DFT results

WMo3Se8 (P-6m2) by rVV10 → calculated min. direct gap 1.185 eV
GaAl3N4 (P-43m), -1% biaxial strain in the (001) plane by HSE06@PBE → calculated min. direct gap 4.633 eV; vs experimental value: Al0.75Ga0.25N (alloy, wurtzite, P63mc): band gap = 5.25 eV (film, 300 K, deep-UV photoluminescence)
In5Al2N7 (C2) by DFT-PBEsol → calculated min. direct gap 0.543 eV
GeSc2SeTe3 (Imm2), +4.5% biaxial strain in the (100) plane by DFT-HSE06 → calculated min. direct gap 1.366 eV